Simulation summary

DFT-LDA run on hexagonal Ta2MoN3 (P-6m2, no. 187), under 4 GPa pressure finished: calculated E_g = 0.0 eV
RPBE+D3 run on trigonal Mg2PI (P3m1, no. 156), lattice parameters set to Mg2PBr values finished: calculated E_g = 2.3 eV
r²SCAN+D3(BJ) run on trigonal Hg2Cd4Se3Te3 (P3m1, no. 156), lattice parameters set to Hg2Zn4Se3Te3 values finished: calculated E_g = 0.0 eV
hybrid DFT (HSE06) run on Pb2NiWO6 (Fm-3m), +2% uniaxial strain along [001], other dimensions held finished: calculated E_g = 3.5 eV
PBE0@PBE run on trigonal SnSSe (P-3m1, no. 164), -0.8% (0001) biaxial strain finished: calculated E_g = 2.1 eV; vs observed: SnSSe (alloy, P-3m1): band gap = 1.59 eV (nanostructure, diffuse reflectance)
HSE06@PBE run on BN, two-dimensional (2D) nanosheet, -1% equibiaxial in-plane strain finished: calculated E_g = 5.6 eV
DFT (r2SCAN) run on rhombohedral Y2AlGaO6 (R3, no. 146) finished: calculated E_g = 4.2 eV
DFT (PBEsol) run on SbNbC2, sheet, on the lattice of SbVC2 finished: calculated E_g = 0.7 eV
HSE06@PBE run on monoclinic TaNbO5 (P2_1/m, no. 11), -3.6% uniaxial strain parallel to [010] finished: calculated E_g = 4.2 eV
DFT (PBE) run on rhombohedral Co3NiSi4 (R3, no. 146), -1.5% uniaxial strain parallel to [1-100] finished: calculated E_g = 0.0 eV
GW (G0W0@PBE) run on cubic PbTiO3 (Pm-3m, no. 221), lattice parameters set to PbZrO3 values finished: calculated E_g = 2.6 eV
HSE06@PBE run on monoclinic Cd5ZnSSe5 (Pm, no. 6), +2.4% uniaxial strain parallel to [010] finished: calculated E_g = 1.3 eV
DFT (r2SCAN) run on cubic Sr2NiWO6 finished: calculated E_g = 2.5 eV; vs observed: Sr2NiWO6 (I4/m): band gap = 3.3 eV (powder, UV-vis diffuse reflectance)
hybrid DFT (HSE06) run on matlockite-type SrFI finished: calculated E_g = 5.4 eV
hybrid DFT (HSE06) run on TiS2 (Pca21) finished: calculated E_g = 1.1 eV; vs observed: TiS2 (CdI2 type, P-3m1): band gap = 0.3 eV (single crystal)
DFT (PBE) run on tetragonal KNiPS4 (P4_2/mnm, no. 136), +3% (001) biaxial strain finished: calculated E_g = 0.8 eV